First-principles data

AuCl3 (P21/c), at 0.5 GPa | HSE06+D3 | theoretical band gap: 2.54 eV
Al6AgNi2Co6 (Fmmm, #69) | N12 | theoretical band gap: 0.00 eV
IrRu5 (Amm2, #38) | HSE06 | theoretical band gap: 0.00 eV
AlScCu2Se4 (I-42m, #121) | N12 | theoretical band gap: 1.28 eV
Pt2Al (Pmma), +3% biaxial strain in the (001) plane, other dimensions held | PBEsol | theoretical band gap: 0.00 eV
BaAuZn2Ga (I4mm) | HSE06 | theoretical band gap: 0.00 eV
Al5RhZr (P4/mmm, #123), biaxially strained by -2.4% in the (100) plane, cell otherwise fixed | HSE06 | theoretical band gap: 0.00 eV
NbTlBa2O6 (R-3, #148), +0.8% uniaxial deformation along [0001] | LDA | theoretical band gap: 2.21 eV
Bi4Sc5Se (I4/m, #87) | LDA | theoretical band gap: 0.00 eV
Al4Pd2Mn (R-3m, #166), constrained to the MnNi2Al4 lattice | HISS | theoretical band gap: 0.00 eV
Ba3In2O6 (I4/mmm) | HSE06 | theoretical band gap: 2.10 eV; vs observed: band gap 2.8 eV (tetragonal, powder)
Pt3Pd3Nb2 (Pmmm, #47) | PBEsol+SOC | theoretical band gap: 0.00 eV